With a search for hops corrected in HSE06 (with a learned potential, which alone relaxed some or all structures), we obtain for BaMg2(PO4)2 in I4_1/acd (remark: here with no correction for the supercell's size) a HSE06 migration barrier of interstitial Cu along the lowest-energy path of 0.948 eV.
Calculations on strontium orthogermanate (Sr2GeO4) in I4/mmm with HSE06 yield a calculated minimum direct band gap of 5.00 eV and a calculated band gap with SOC of 4.59 eV.
With r2SCAN, we obtain for VSi in R-3m a largest atom-resolved magnetic moment of 0.78 Bohr magnetons, a μ_0M_s of 0.00 T, a modulus of the electron spin polarization P(EF) of 0.00 % and an energy of the lowest non-ferromagnetic order relative to the ferromagnetic state of -48 meV per magnetic atom.
Calculations on Ge(SeO3)2 in P21/c with HSE06 yield a calculated minimum direct band gap of 5.97 eV and a calculated band gap with SOC of 5.92 eV. Measurements on it find a band gap of 5.27 eV (powder, optical diffuse reflectance).
Calculations on TiNb2N4 in Cmcm with r2SCAN yield an E_surf for the lowest-energy termination of the most easily formed face in the N-rich limit of 0.99 J m-2 and a work function of the most stable termination of the lowest-energy surface in the N-rich limit of 4.45 eV.
Calculations on monoclinic potassium holmium double tungstate with HSE06 yield an enthalpy of formation of -2.58 eV per atom.
With r2SCAN, we obtain for Y3Ni4P4 in Immm (remark: −0.64 eV on another face) an energy of hydrogen adsorption with the regularized-restored SCAN (r²SCAN) functional of -1.03 eV.
Calculations on P at an interstitial site (P_i) in Zr5N2 in C2/c with r2SCAN yield a P–host binding energy for a single guest atom of 1.51 eV, a volume change on inserting one P atom of 13.8 Å3 and a net spin moment change of the simulation cell after inserting one phosphorus atom of 0.00 Bohr magnetons.
With r²SCAN+rVV10, we obtain for ZnBe3Te4 in P-43m a ρ of 5.24 g/cc, an energy relative to competing phases of 16 meV atom⁻¹ and a crystal binding energy relative to isolated atoms of 3.37 eV per atom.
With r²SCAN+rVV10, we obtain for chalcopyrite silver aluminium sulfide in I-42d an enthalpy of formation of -0.91 eV per atom.
With r2SCAN, we obtain for LiNiCoO4 in Imma a shear modulus of elasticity of 82 GPa and a Young's modulus of elasticity of 212 GPa.
With r2SCAN, we obtain for TlNb6Te8 in P-3 a specific surface energy of the easiest face in its most favourable termination of 0.21 J m-2.
Calculations on a (001) slab of Rh3SnTe5 in P2/m (sites: 1) with RPA, on RPBE's structures yield a ΔE_ads of CO at the RPA level of -0.85 eV.
Calculations on sodium aluminum hydride (NaAlH4) in I4_1/a with G0W0 from r²SCAN yield a calculated G0W0 band gap of 7.45 eV.
With r2SCAN, we obtain for a (201) slab of Li2In2SiSe6 in Cc a γ_surf of 0.37 J m-2.
With r2SCAN, we obtain for the neutral Pd vacancy (VPd) in NaPd3Sn2 in P6mm a vacancy-induced change in total magnetic moment of 0.00 Bohr magnetons.